Relaxed structures from a DFT study of interstitial Co in TeO2 (P41212)

They can include metastable forms and reference structures, such as a clean host or a free molecule. Learned potentials proposed many of the starting structures, and made any amorphous part.

A periodic cell (CoO32Te16, charge +1, net moment 2 μB), relaxed in HSE06 with forces of up to 0.18 eV/Å left:
49
Lattice="-9.6885 0 0 0 -9.6885 0 -4.8443 -4.8443 7.7035" pbc="T T T"
Te -4.658 -9.537 0.008
Te -9.224 -4.883 0.002
O -7.7 -5.969 0.15
O -3.009 -5.796 0.565
O -3.004 -0.868 0.623
O -7.997 -0.994 0.731
Co -6.109 -6.765 1.014
O -9.226 -8.229 1.206
O -4.381 -8.119 1.25
O -4.142 -3.325 1.25
O -8.821 -3.629 1.375
Te -2.493 -2.233 1.83
Te -2.512 -7.003 1.896
Te -7.408 -2.307 1.939
O -10.833 -10.43 2.446
O -5.927 -5.496 2.412
O -5.988 -10.337 2.497
Te -7.708 -8.154 2.471
O -10.832 -5.628 2.453
O -3.568 -11.45 3.32
O -8.459 -11.524 3.434
O -8.488 -6.791 3.449
O -3.572 -6.545 3.372
Te -4.825 -9.917 3.888
Te -9.798 -5.079 3.929
Te -4.913 -4.973 3.857
Te -9.852 -9.95 3.952
O -11.382 -8.587 4.349
O -6.581 -3.744 4.309
O -6.481 -8.493 4.401
O -11.352 -3.806 4.359
O -10.42 -11.055 5.329
O -5.429 -11.04 5.252
O -10.331 -6.178 5.326
O -5.453 -6.095 5.272
Te -12.052 -12.363 5.704
Te -7.109 -12.283 5.679
Te -11.976 -7.455 5.729
Te -7.041 -7.325 5.805
O -13.377 -8.893 6.158
O -8.493 -8.942 6.156
O -8.519 -4.111 6.224
O -13.305 -4.247 6.251
O -6.071 -12.914 7.1
O -10.993 -12.898 7.169
O -10.955 -8.041 7.196
O -6.108 -7.889 7.277
Te -14.48 -14.426 7.631
Te -9.473 -9.415 7.653

A periodic cell (CoO32Te16, charge -1), relaxed in HSE06 with forces of up to 0.13 eV/Å left:
49
Lattice="-9.6885 0 0 0 -9.6885 0 -4.8443 -4.8443 7.7035" pbc="T T T"
Te -4.513 -9.678 0.066
O -7.871 -5.931 0.382
O -7.968 -1.324 0.43
O -3.082 -6.066 0.469
O -2.84 -1.049 0.612
Co -7.78 -9.095 1.083
O -3.997 -3.541 1.246
O -8.968 -3.641 1.32
O -4.172 -8.468 1.438
Te -7.249 -6.943 1.886
Te -7.474 -2.419 1.859
Te -2.543 -7.079 1.958
Te -2.597 -2.281 2.036
O -9.331 -9.185 2.161
O -6.353 -10.158 2.336
O -6.179 -4.972 2.336
O -10.946 -5.518 2.439
O -4.088 -11.485 3.084
O -11.348 -10.61 3.189
O -8.515 -6.521 3.228
O -3.734 -6.501 3.243
O -8.633 -11.62 3.277
Te -5.104 -9.753 3.706
Te -9.731 -9.926 3.817
Te -9.779 -4.961 3.803
Te -5.014 -4.771 3.784
O -6.68 -8.495 4.255
O -11.227 -8.32 4.283
O -11.363 -3.702 4.354
O -6.585 -3.578 4.484
O -5.701 -6.093 4.943
O -5.621 -10.806 5.177
O -10.22 -6.02 5.283
Te -7.078 -7.383 5.705
Te -11.84 -7.334 5.717
Te -11.807 -12.298 5.833
Te -7.152 -12.1 5.81
O -10.228 -11.305 5.765
O -3.871 -4.31 5.786
O -13.135 -8.973 6.157
O -8.313 -9.038 6.276
O -8.371 -4.038 6.402
O -5.849 -7.936 6.999
O -10.762 -7.944 7.126
O -5.905 -12.54 7.189
Te -4.812 -14.226 7.379
O -11.242 -13.374 7.357
Te -14.272 -9.544 7.518
Te -9.481 -9.541 7.642

A periodic cell (CoO32Te16, charge -1), relaxed in HSE06 with forces of up to 0.20 eV/Å left:
49
Lattice="-9.6885 0 0 0 -9.6885 0 -4.8443 -4.8443 7.7035" pbc="T T T"
Te -4.509 -9.681 0.071
O -7.84 -5.944 0.411
O -7.973 -1.349 0.414
O -3.067 -6.033 0.47
O -2.828 -1.035 0.629
Co -7.774 -9.079 1.095
O -4.015 -3.508 1.227
O -8.96 -3.659 1.334
O -4.17 -8.442 1.42
Te -2.524 -7.061 1.948
Te -7.472 -2.415 1.85
Te -7.199 -6.87 1.963
Te -2.605 -2.286 2.034
O -9.371 -9.094 2.184
O -6.323 -10.172 2.313
O -6.173 -5.017 2.322
O -10.916 -5.518 2.442
O -4.079 -11.485 3.099
O -11.343 -10.632 3.201
O -3.707 -6.486 3.241
O -8.618 -11.574 3.263
O -8.463 -6.461 3.3
Te -5.104 -9.766 3.707
Te -9.752 -9.89 3.816
Te -9.794 -4.93 3.833
Te -4.992 -4.78 3.807
O -6.7 -8.517 4.253
O -11.236 -8.31 4.269
O -11.382 -3.695 4.355
O -6.585 -3.608 4.465
O -5.699 -6.143 4.882
O -5.638 -10.822 5.167
O -10.249 -6.014 5.292
Te -7.074 -7.401 5.71
Te -11.851 -7.335 5.716
O -3.913 -4.344 5.738
Te -7.17 -12.12 5.782
O -10.237 -11.313 5.803
Te -11.818 -12.302 5.854
O -13.135 -8.999 6.155
O -8.321 -9.035 6.267
O -8.377 -4.061 6.385
O -5.839 -7.966 6.994
O -10.775 -7.954 7.117
O -5.937 -12.548 7.166
O -11.242 -13.41 7.323
Te -4.837 -14.23 7.372
Te -14.257 -9.56 7.53
Te -9.48 -9.541 7.637

A periodic cell (CoO32Te16, charge +4, net moment 3 μB), relaxed in HSE06 with forces of up to 0.15 eV/Å left:
49
Lattice="-9.6885 0 0 0 -9.6885 0 -4.8443 -4.8443 7.7035" pbc="T T T"
O -2.918 -1.303 0.42
Co -7.35 -9.461 0.5
O -3.114 -6.041 0.486
O -8.068 -1.421 0.52
O -7.908 -5.942 0.56
O -8.872 -8.697 1.183
O -3.971 -8.561 1.393
O -9.042 -3.643 1.43
O -4.14 -3.626 1.393
Te -2.574 -7.004 1.991
Te -7.505 -2.54 1.997
Te -2.601 -2.353 2.003
O -6.353 -10.125 2.098
Te -7.367 -6.876 2.086
O -11.015 -10.461 2.503
O -11.131 -5.387 2.514
O -6.163 -5.402 2.545
O -3.915 -11.351 3.135
O -3.845 -6.564 3.325
O -8.714 -6.523 3.309
O -8.53 -11.561 3.407
Te -5.114 -9.694 3.574
Te -4.892 -4.851 3.838
Te -9.906 -9.892 3.865
Te -9.945 -4.954 3.906
O -6.587 -8.294 4.229
O -6.556 -3.562 4.196
O -11.385 -8.583 4.345
O -11.581 -3.603 4.433
O -5.74 -10.766 4.977
O -10.427 -6.079 5.303
O -10.405 -11.001 5.382
O -5.436 -5.695 5.457
Te -7.117 -12.152 5.585
Te -11.947 -12.14 5.833
Te -7.207 -7.553 5.825
Te -11.943 -7.508 5.788
O -8.38 -9.082 6.238
O -13.202 -9.106 6.264
O -8.2 -4.18 6.272
O -13.076 -4.497 6.6
O -5.74 -12.742 6.846
O -5.929 -8.032 7.098
O -10.777 -8.01 7.166
O -11.051 -13.004 7.328
Te -5.154 -4.8 7.369
Te -14.356 -9.593 7.642
Te -9.519 -9.581 7.699
Te -9.19 -4.861 7.679

A periodic cell (CoO32Te16, charge +4, net moment 1 μB), relaxed in HSE06 with forces of up to 0.25 eV/Å left:
49
Lattice="-9.6885 0 0 0 -9.6885 0 -4.8443 -4.8443 7.7035" pbc="T T T"
Te -4.688 -4.748 0.002
Co -7.31 -9.49 0.431
O -2.965 -1.314 0.436
O -3.103 -6.039 0.48
O -8.013 -1.396 0.514
O -7.908 -5.937 0.563
O -8.732 -8.777 1.113
O -3.98 -8.55 1.404
O -9.027 -3.605 1.429
O -4.148 -3.644 1.402
Te -2.574 -6.996 1.991
Te -7.487 -2.517 2.02
Te -2.611 -2.354 2.016
O -6.342 -10.124 2.133
Te -7.336 -6.864 2.088
O -11.031 -10.461 2.503
O -11.125 -5.381 2.514
O -6.162 -5.364 2.534
O -3.923 -11.366 3.158
O -8.714 -6.517 3.28
O -3.852 -6.541 3.312
O -8.53 -11.544 3.416
Te -5.126 -9.692 3.588
Te -4.884 -4.827 3.826
Te -9.926 -9.902 3.874
Te -9.938 -4.958 3.911
O -6.6 -8.295 4.237
O -6.555 -3.548 4.205
O -11.403 -8.589 4.346
O -11.572 -3.605 4.433
O -5.757 -10.76 5.005
O -10.426 -6.093 5.3
O -10.435 -11.002 5.388
O -5.446 -5.687 5.436
Te -7.107 -12.141 5.604
Te -11.985 -12.152 5.829
Te -7.235 -7.567 5.834
Te -11.948 -7.516 5.791
O -8.394 -9.101 6.237
O -13.208 -9.098 6.277
O -8.215 -4.195 6.286
O -13.072 -4.517 6.554
O -5.722 -12.75 6.845
O -5.943 -8.024 7.099
O -10.774 -8.019 7.164
O -11.093 -12.987 7.347
Te -5.13 -4.825 7.309
Te -14.351 -9.579 7.665
Te -9.205 -4.856 7.698

A periodic cell (CoO32Te16, charge +4, net moment 3 μB), relaxed in HSE06 with forces of up to 0.18 eV/Å left:
49
Lattice="-9.6885 0 0 0 -9.6885 0 -4.8443 -4.8443 7.7035" pbc="T T T"
O -7.988 -1.444 0.438
O -2.95 -1.298 0.401
O -3.14 -6.072 0.494
Co -7.342 -9.368 0.585
O -7.928 -5.947 0.583
O -8.882 -8.719 1.23
O -3.861 -8.57 1.414
O -9.091 -3.654 1.433
O -4.135 -3.631 1.352
Te -7.541 -2.52 1.936
Te -2.674 -7.018 2.006
Te -2.597 -2.343 1.985
Te -7.341 -6.848 2.104
O -6.271 -10.182 2.212
O -11.068 -10.444 2.476
O -11.043 -5.592 2.52
O -6.154 -5.358 2.518
O -3.893 -11.419 3.181
O -3.881 -6.576 3.344
O -8.567 -11.534 3.354
O -8.616 -6.522 3.402
Te -5.082 -9.755 3.644
Te -9.915 -9.901 3.82
Te -9.915 -4.979 3.942
Te -4.954 -4.792 3.882
O -6.566 -8.345 4.234
O -6.532 -3.516 4.228
O -11.4 -8.497 4.284
O -11.523 -3.631 4.374
O -5.687 -10.791 5.106
O -10.43 -10.969 5.33
O -10.377 -6.039 5.387
O -5.534 -5.71 5.426
Te -7.116 -12.113 5.624
Te -11.949 -12.213 5.813
Te -7.207 -7.565 5.804
Te -11.983 -7.498 5.777
O -8.368 -9.114 6.223
O -8.263 -4.189 6.211
O -13.172 -9.086 6.285
O -13.174 -4.352 6.461
O -5.878 -12.737 6.972
O -10.756 -8.003 7.118
O -5.929 -8.04 7.08
O -10.951 -13.011 7.254
Te -5.098 -4.773 7.35
Te -14.368 -9.592 7.636
Te -9.201 -4.847 7.647
Te -9.563 -9.544 7.653

A periodic cell (CoO32Te16, charge -3), relaxed in HSE06:
49
Lattice="-9.6885 0 0 0 -9.6885 0 -4.8443 -4.8443 7.7035" pbc="T T T"
Te -4.609 -9.594 0.034
Te -9.538 -4.71 0.103
O -2.85 -1.259 0.341
O -7.728 -1.283 0.36
O -3.202 -6.256 0.514
O -8.405 -6.265 0.886
O -3.979 -3.786 1.338
O -8.905 -3.655 1.505
O -3.941 -8.657 1.552
Te -2.474 -2.29 1.869
Te -7.347 -2.192 1.927
Te -2.554 -7.199 2.008
O -9.323 -8.525 2.084
Te -7.578 -7.4 2.332
O -6.209 -5.76 2.403
O -6.309 -10.175 2.503
O -11.06 -5.434 2.482
O -11.173 -10.308 2.651
O -4.078 -1.76 2.708
O -8.636 -11.354 3.175
O -3.709 -6.651 3.364
Te -9.789 -9.644 3.732
O -8.736 -6.301 3.7
Te -4.916 -9.95 3.79
Te -5.081 -5.043 3.793
Te -9.969 -4.868 3.905
O -11.677 -3.166 4.012
O -11.327 -8.287 4.324
O -6.716 -3.78 4.334
O -6.346 -8.754 4.694
O -5.461 -11.218 5.061
O -5.649 -6.205 5.151
Te -12.228 -11.569 5.291
O -10.472 -10.752 5.314
O -10.775 -5.745 5.395
O -3.945 -4.322 5.567
Te -7.112 -12.325 5.758
Te -7.007 -7.482 5.88
Te -11.924 -7.361 5.854
O -8.275 -4.221 6.348
O -8.206 -9.21 6.394
O -13.06 -9.199 6.535
O -10.613 -7.945 7.041
O -10.548 -12.987 7.234
O -5.923 -12.71 7.171
O -5.772 -7.86 7.241
Te -13.98 -13.973 7.433
Co -12.186 -12.36 7.638
Te -9.463 -9.678 7.668

A periodic cell (CoO32Te16, charge -3, net moment 2 μB), relaxed in HSE06 with forces of up to 0.13 eV/Å left:
49
Lattice="-9.6885 0 0 0 -9.6885 0 -4.8443 -4.8443 7.7035" pbc="T T T"
Te -9.456 -4.734 0.052
Te -4.652 -9.407 0.197
O -2.941 -1.333 0.282
O -5.646 -7.831 0.35
O -7.773 -1.281 0.386
O -3.205 -6.236 0.536
O -8.413 -6.25 0.839
O -4.016 -3.762 1.357
O -8.917 -3.586 1.432
O -3.615 -8.777 1.66
Te -2.55 -2.309 1.802
Te -7.32 -2.256 1.89
O -9.273 -8.748 2.021
Te -2.462 -7.133 2.019
O -6.314 -5.183 2.114
O -6.213 -10.24 2.402
Te -7.355 -6.714 2.414
O -11.013 -5.304 2.459
O -11.122 -10.491 2.725
O -4.028 -11.464 2.828
O -8.537 -11.414 3.214
O -3.675 -6.575 3.312
Te -9.688 -9.722 3.643
O -8.686 -6.187 3.633
Te -4.985 -9.921 3.802
Te -4.947 -4.929 3.945
Te -10.08 -4.646 3.928
O -11.706 -3.389 4.126
O -11.269 -8.278 4.288
O -6.069 -6.414 4.309
O -6.672 -8.856 4.474
O -6.637 -3.789 4.531
O -5.412 -11.156 5.133
Te -12.133 -11.571 5.333
O -10.326 -10.894 5.364
O -10.726 -5.708 5.358
O -4.208 -5.093 5.644
Te -7.137 -12.251 5.849
Te -7.114 -7.602 5.806
Te -11.86 -7.359 5.803
O -8.498 -13.666 6.398
O -12.934 -9.251 6.53
O -8.136 -9.21 6.481
O -5.635 -7.851 6.893
O -10.54 -7.907 7.008
O -6.031 -12.711 7.271
Co -12.293 -12.685 7.46
Te -14.207 -14.214 7.7
Te -9.492 -9.679 7.695

A periodic cell (CoO32Te16, charge +5, net moment 4 μB), relaxed in DD-RSH-CAM with forces of up to 0.16 eV/Å left:
49
Lattice="-9.6885 0 0 0 -9.6885 0 -4.8443 -4.8443 7.7035" pbc="T T T"
Te -4.317 -9.628 0.015
Te -4.481 -4.853 0.036
Co -7.247 -9.503 0.327
O -3.005 -6.034 0.541
O -8.005 -1.442 0.468
O -2.98 -1.22 0.482
O -7.995 -5.763 0.579
O -8.726 -8.788 1.117
O -3.976 -8.444 1.387
O -4.107 -3.622 1.353
O -9.088 -3.532 1.479
Te -7.455 -2.453 1.941
Te -2.559 -7.098 2.018
Te -7.463 -6.806 2.033
Te -2.639 -2.346 1.981
O -6.343 -10.198 2.137
O -10.947 -10.516 2.474
O -6.118 -5.506 2.521
O -11.095 -5.382 2.46
O -3.897 -11.326 3.117
O -8.749 -6.416 3.312
O -8.503 -11.555 3.386
O -3.71 -6.622 3.386
Te -5.163 -9.743 3.59
Te -9.77 -10.085 3.795
Te -10.098 -4.967 3.917
Te -4.972 -4.979 3.91
O -11.433 -8.648 4.288
O -6.615 -8.387 4.276
O -6.516 -3.636 4.267
O -11.576 -3.628 4.391
O -5.691 -10.839 4.988
O -10.418 -11.058 5.3
O -10.966 -6.091 5.324
O -5.557 -5.941 5.376
Te -7.016 -12.202 5.636
Te -11.964 -12.172 5.796
Te -11.756 -7.714 5.771
Te -7.174 -7.495 5.791
O -13.363 -8.506 6.243
O -8.344 -9.066 6.279
O -8.205 -4.172 6.302
O -13.102 -4.506 6.502
O -5.713 -12.743 6.917
O -10.793 -8.065 7.223
O -6.042 -7.967 7.207
O -11.09 -12.874 7.302
Te -5.024 -4.746 7.487
Te -14.398 -9.379 7.696

A periodic cell (CoO32Te16, charge +4, net moment 1 μB), relaxed in DD-RSH-CAM with forces of up to 0.21 eV/Å left:
49
Lattice="-9.6885 0 0 0 -9.6885 0 -4.8443 -4.8443 7.7035" pbc="T T T"
Te -4.672 -4.734 0.004
Co -7.22 -9.491 0.532
O -3.104 -5.991 0.513
O -2.921 -1.304 0.462
O -7.905 -5.879 0.604
O -8.113 -1.36 0.588
O -8.985 -8.561 1.105
O -3.902 -8.531 1.366
O -9.109 -3.62 1.396
O -4.143 -3.608 1.359
Te -2.571 -6.966 1.988
Te -7.597 -2.552 1.961
Te -2.626 -2.336 2.021
O -6.296 -10.12 2.127
Te -7.36 -6.818 2.097
O -11.05 -10.497 2.543
O -11.131 -5.385 2.55
O -6.141 -5.404 2.544
O -3.939 -11.343 3.121
O -8.687 -6.462 3.301
O -3.85 -6.501 3.279
O -8.56 -11.569 3.383
Te -5.13 -9.715 3.579
Te -4.876 -4.812 3.795
Te -9.947 -9.949 3.897
Te -9.976 -4.966 3.94
O -6.604 -8.331 4.239
O -6.545 -3.582 4.17
O -11.391 -8.655 4.404
O -11.571 -3.684 4.52
O -5.781 -10.788 4.945
O -10.435 -6.157 5.266
O -10.407 -11.064 5.362
O -5.372 -5.65 5.416
Te -7.099 -12.179 5.542
Te -7.229 -7.617 5.818
Te -11.93 -7.545 5.796
Te -11.935 -12.2 5.885
O -8.403 -9.088 6.246
O -13.206 -9.085 6.309
O -8.117 -4.222 6.296
O -5.72 -12.762 6.736
O -13.094 -4.38 6.693
O -5.939 -8.09 7.048
O -10.777 -8.037 7.156
Te -5.157 -4.809 7.248
O -10.999 -12.982 7.342
Te -14.364 -9.6 7.64
Te -9.124 -4.839 7.692

A periodic cell (CoO32Te16, charge +4, net moment 5 μB), relaxed in DD-RSH-CAM with forces of up to 0.18 eV/Å left:
49
Lattice="-9.6885 0 0 0 -9.6885 0 -4.8443 -4.8443 7.7035" pbc="T T T"
Te -4.67 -4.747 0.007
Te -4.276 -0.005 0.001
Co -7.205 -9.443 0.528
O -3.093 -5.996 0.512
O -8.039 -1.374 0.542
O -2.921 -1.295 0.471
O -7.97 -5.958 0.63
O -8.852 -8.614 1.172
O -3.93 -8.521 1.371
O -9.094 -3.636 1.419
O -4.134 -3.618 1.359
Te -2.579 -6.971 1.994
Te -7.598 -2.539 1.957
Te -2.605 -2.336 2.027
Te -7.332 -6.8 2.144
O -6.266 -10.118 2.196
O -11.058 -10.493 2.541
O -11.095 -5.414 2.536
O -6.148 -5.332 2.509
O -3.915 -11.366 3.147
O -3.869 -6.468 3.262
O -8.569 -11.55 3.368
O -8.635 -6.448 3.371
Te -5.106 -9.734 3.625
Te -4.882 -4.778 3.778
Te -9.959 -9.937 3.897
Te -9.973 -4.961 3.945
O -6.543 -3.554 4.187
O -6.594 -8.348 4.261
O -11.403 -8.642 4.4
O -11.571 -3.648 4.445
O -5.746 -10.803 5.014
O -10.434 -11.054 5.349
O -10.458 -6.131 5.279
O -5.459 -5.671 5.356
Te -7.105 -12.156 5.558
Te -11.976 -12.204 5.831
Te -7.245 -7.638 5.827
Te -11.927 -7.545 5.807
O -8.393 -9.13 6.245
O -8.145 -4.227 6.291
O -13.186 -9.093 6.351
O -13.162 -4.368 6.523
O -5.786 -12.776 6.806
O -5.942 -8.076 7.061
O -10.747 -8.041 7.143
Te -5.156 -4.848 7.128
O -11.041 -12.972 7.292
Te -14.373 -9.598 7.659

A periodic cell (CoO32Te16, charge +2, net moment 3 μB), relaxed in DD-RSH-CAM with forces of up to 0.12 eV/Å left:
49
Lattice="-9.6885 0 0 0 -9.6885 0 -4.8443 -4.8443 7.7035" pbc="T T T"
O -3.109 -5.993 0.501
O -8.069 -1.39 0.516
O -2.957 -1.247 0.469
Co -7.107 -9.371 0.637
O -7.975 -5.934 0.553
O -8.931 -8.606 1.282
O -3.98 -8.507 1.323
O -4.117 -3.568 1.336
O -9.102 -3.659 1.406
Te -2.576 -7.034 1.932
Te -7.601 -2.5 1.923
Te -7.419 -6.862 2.038
Te -2.606 -2.334 1.985
O -6.239 -10.267 2.302
O -11.057 -10.435 2.496
O -11.121 -5.452 2.523
O -6.2 -5.43 2.504
O -3.846 -11.397 3.189
O -3.848 -6.615 3.22
O -8.623 -11.545 3.323
O -8.671 -6.483 3.309
Te -5.084 -9.787 3.685
Te -9.92 -9.919 3.844
Te -4.966 -5.008 3.867
Te -9.983 -4.943 3.893
O -6.599 -8.446 4.263
O -6.482 -3.625 4.337
O -11.381 -8.574 4.382
O -11.555 -3.661 4.386
O -5.644 -10.859 5.101
O -5.555 -6.058 5.247
O -10.444 -11.023 5.27
O -10.44 -6.075 5.268
Te -7.076 -12.189 5.656
Te -11.974 -12.231 5.798
Te -11.936 -7.493 5.785
Te -7.112 -7.481 5.754
O -13.202 -9.036 6.316
O -8.356 -9.027 6.259
O -8.19 -4.2 6.268
O -13.241 -4.265 6.445
O -5.895 -12.648 7.065
O -10.772 -7.992 7.131
O -5.937 -8.03 7.076
O -10.916 -12.95 7.154
Te -4.978 -14.285 7.583
Te -14.395 -9.556 7.618
Te -9.478 -9.526 7.656
Te -9.189 -4.833 7.657

A periodic cell (CoO32Te16, charge +1, net moment 2 μB), relaxed in DD-RSH-CAM with forces of up to 0.12 eV/Å left:
49
Lattice="-9.6885 0 0 0 -9.6885 0 -4.8443 -4.8443 7.7035" pbc="T T T"
Te -9.462 -4.689 0.024
O -2.973 -5.801 0.54
O -7.999 -1.083 0.573
O -3.054 -1.002 0.624
Co -5.641 -6.672 0.688
O -7.97 -6.101 0.674
O -4.209 -8.183 1.15
O -9.191 -8.419 1.403
O -8.918 -3.568 1.387
O -4.129 -3.413 1.371
Te -2.497 -6.988 1.879
Te -7.437 -2.222 1.92
Te -2.539 -2.188 1.97
Te -7.694 -7.297 2.079
O -10.956 -10.372 2.492
O -6.104 -10.344 2.465
O -6.118 -5.755 2.55
O -10.93 -5.526 2.458
O -8.536 -11.429 3.324
O -3.638 -6.561 3.269
O -3.666 -11.399 3.35
O -8.699 -6.614 3.464
Te -4.977 -5.066 3.818
Te -9.851 -9.878 3.885
Te -5.012 -9.874 3.87
Te -9.902 -4.99 3.91
O -6.553 -3.768 4.343
O -11.516 -3.69 4.284
O -11.363 -8.533 4.386
O -6.526 -8.531 4.404
O -10.42 -11 5.224
O -5.566 -11.007 5.218
O -5.4 -6.147 5.267
O -10.505 -6.037 5.3
Te -12.018 -12.3 5.697
Te -7.092 -12.348 5.713
Te -11.935 -7.479 5.783
Te -6.966 -7.395 5.785
O -8.373 -4.256 6.233
O -8.358 -8.905 6.27
O -13.28 -4.136 6.32
O -13.139 -9.091 6.363
O -10.836 -12.911 6.99
O -6.004 -12.865 7.119
O -10.769 -7.962 7.147
O -5.883 -7.997 7.158
Te -14.419 -14.396 7.656
Te -9.439 -14.422 7.665
Te -9.411 -9.369 7.686

A periodic cell (CoO32Te16, net moment 3 μB), relaxed in DD-RSH-CAM with forces of up to 0.16 eV/Å left:
49
Lattice="-9.6885 0 0 0 -9.6885 0 -4.8443 -4.8443 7.7035" pbc="T T T"
Te -4.619 -4.498 0.014
O -7.627 -5.834 0.118
O -3.041 -5.764 0.624
O -2.991 -0.799 0.672
O -8.024 -0.964 0.785
O -9.158 -8.137 1.008
Co -6.189 -6.809 1.045
O -4.355 -8.106 1.214
O -8.81 -3.584 1.349
O -4.101 -3.243 1.256
Te -2.54 -7.001 1.893
Te -2.486 -2.141 1.861
Te -7.431 -2.28 1.95
O -5.835 -5.407 2.35
O -10.807 -10.378 2.505
O -6.011 -10.343 2.527
Te -7.84 -8.282 2.475
O -10.844 -5.694 2.473
O -3.561 -11.372 3.314
O -8.472 -11.533 3.433
O -8.548 -6.781 3.422
O -3.583 -6.542 3.35
Te -4.894 -4.985 3.844
Te -4.882 -9.899 3.908
Te -9.742 -5.21 3.891
Te -9.856 -10 4.039
O -6.578 -3.765 4.306
O -11.379 -8.597 4.408
O -11.355 -3.9 4.373
O -6.507 -8.557 4.465
O -5.452 -11.07 5.218
O -5.483 -6.134 5.176
O -10.515 -11.187 5.309
O -10.316 -6.22 5.319
Te -7.101 -12.313 5.65
Te -12.034 -12.462 5.673
Te -11.949 -7.445 5.741
Te -7.024 -7.354 5.809
O -13.38 -8.829 6.171
O -13.313 -4.366 6.233
O -8.513 -4.088 6.238
O -8.453 -8.881 6.262
O -6.071 -12.962 7.031
O -11.011 -12.96 7.163
O -10.938 -8.005 7.202
O -6.073 -7.848 7.266
Te -4.788 -14.418 7.613
Te -9.495 -14.342 7.702
Te -14.007 -9.689 7.699

A periodic cell (CoO32Te16, charge -1, net moment 2 μB), relaxed in DD-RSH-CAM with forces of up to 0.13 eV/Å left:
49
Lattice="-9.6885 0 0 0 -9.6885 0 -4.8443 -4.8443 7.7035" pbc="T T T"
Te -9.476 -4.766 0.064
O -3.037 -1.152 0.485
O -7.999 -1.115 0.58
O -8.065 -6.121 0.703
Co -5.413 -6.913 1.14
O -3.888 -3.602 1.17
O -4.272 -8.564 1.308
O -9.261 -8.483 1.379
O -8.956 -3.589 1.4
Te -2.737 -6.659 1.927
Te -2.524 -2.292 1.898
Te -7.466 -2.247 1.943
Te -7.868 -7.397 2.135
O -6.207 -10.338 2.52
O -1.619 -5.087 2.469
O -11.124 -10.354 2.555
O -5.995 -5.928 2.723
O -3.841 -11.57 3.119
O -9.066 -6.381 3.196
O -8.615 -11.439 3.29
Te -4.934 -9.941 3.799
O -3.516 -6.6 3.771
Te -9.96 -9.796 3.865
Te -4.816 -5.102 3.897
Te -10.053 -4.842 3.874
O -6.499 -3.773 4.285
O -6.215 -8.469 4.423
O -11.596 -3.505 4.426
O -11.39 -8.547 4.455
O -5.5 -11.046 5.178
O -10.621 -5.945 5.244
O -10.382 -10.915 5.279
O -5.35 -5.955 5.469
Te -7.043 -12.341 5.645
Te -6.917 -7.362 5.714
Te -11.979 -12.16 5.886
Te -11.919 -7.48 5.882
O -8.425 -8.732 5.963
O -8.383 -4.258 6.258
O -13.188 -9.129 6.397
O -13.16 -4.088 6.435
O -5.94 -12.926 7.009
O -10.732 -12.745 7.128
O -10.712 -8.008 7.15
O -5.986 -7.967 7.175
O -7.44 -10.579 7.55
Te -9.073 -9.595 7.468
Te -14.44 -14.432 7.592
Te -9.429 -4.9 7.629

A periodic cell (CoO32Te16, charge -2, net moment 1 μB), relaxed in DD-RSH-CAM with forces of up to 0.12 eV/Å left:
49
Lattice="-9.6885 0 0 0 -9.6885 0 -4.8443 -4.8443 7.7035" pbc="T T T"
Te -4.23 -4.384 0.013
Te -4.724 -0.047 0.018
O -2.472 -5.383 0.421
O -8.025 -1.075 0.585
O -7.92 -5.903 0.669
O -3.295 -1.259 0.655
Co -4.99 -6.689 0.823
O -9.139 -3.483 1.236
O -9.118 -8.295 1.273
O -4.415 -8.591 1.419
O -4.182 -3.609 1.757
Te -2.636 -6.677 1.905
Te -7.551 -2.307 1.873
Te -7.539 -7.159 1.951
Te -2.612 -2.314 2.058
O -6.121 -10.552 2.468
O -11.15 -10.419 2.503
O -6.016 -5.803 2.579
O -10.912 -5.405 2.556
O -8.675 -11.455 3.245
O -8.607 -6.61 3.371
O -3.644 -11.544 3.518
O -3.496 -6.324 3.606
Te -9.889 -9.854 3.804
Te -5.002 -9.897 3.777
Te -4.985 -5.027 3.948
Te -9.822 -5.001 4
O -6.199 -8.321 4.117
O -6.746 -3.611 4.293
O -11.369 -8.558 4.503
O -11.375 -3.7 4.467
O -10.397 -10.998 5.177
O -5.675 -10.882 5.218
O -8.182 -9.438 5.311
O -10.383 -6.142 5.309
O -5.568 -5.943 5.406
Te -7.262 -7.822 5.585
Te -7.17 -12.239 5.71
Te -11.927 -12.2 5.778
Te -12.01 -7.506 5.872
O -13.237 -9.078 6.285
O -13.23 -4.112 6.321
O -8.457 -4.218 6.399
O -6.01 -8.222 6.913
O -5.988 -12.817 7.018
O -10.849 -12.744 7.176
O -10.96 -7.94 7.308
Te -14.438 -14.317 7.61
Te -14.431 -9.569 7.637

A periodic cell (CoO32Te16, charge -2, net moment 3 μB), relaxed in DD-RSH-CAM with forces of up to 0.12 eV/Å left:
49
Lattice="-9.6885 0 0 0 -9.6885 0 -4.8443 -4.8443 7.7035" pbc="T T T"
Te -4.71 -0.038 0
O -2.381 -5.48 0.178
O -8.07 -1.065 0.622
O -7.908 -6.044 0.666
O -3.301 -1.232 0.665
Co -5.155 -6.663 0.971
O -4.36 -8.503 1.333
O -9.295 -8.346 1.258
O -9.086 -3.548 1.259
O -4.009 -3.692 1.708
Te -7.81 -7.354 1.941
Te -7.561 -2.305 1.888
Te -2.665 -6.641 1.958
Te -2.594 -2.316 2.045
O -6.084 -10.499 2.456
O -11.188 -10.348 2.524
O -5.965 -5.901 2.639
O -11.1 -5.209 2.571
O -8.687 -11.456 3.257
O -8.791 -6.659 3.328
O -3.647 -11.581 3.497
Te -4.954 -9.889 3.773
Te -9.952 -9.81 3.812
O -3.483 -6.481 3.814
Te -4.871 -5.112 3.933
Te -9.925 -4.938 3.993
O -6.121 -8.298 4.138
O -6.698 -3.577 4.212
O -11.355 -8.549 4.539
O -11.381 -3.647 4.54
O -10.42 -10.963 5.201
O -5.636 -10.87 5.211
O -8.11 -9.411 5.317
O -10.461 -6.095 5.296
O -5.528 -5.843 5.49
Te -7.141 -12.227 5.628
Te -7.196 -7.791 5.587
Te -11.947 -12.128 5.822
Te -11.992 -7.494 5.923
O -13.185 -9.14 6.312
O -8.502 -4.241 6.333
O -13.188 -4.102 6.391
O -5.98 -12.88 6.921
O -5.912 -8.156 6.915
O -10.848 -12.631 7.226
O -10.886 -7.903 7.312
Te -4.832 -14.393 7.502
Te -14.435 -9.578 7.621
Te -8.875 -9.266 7.619
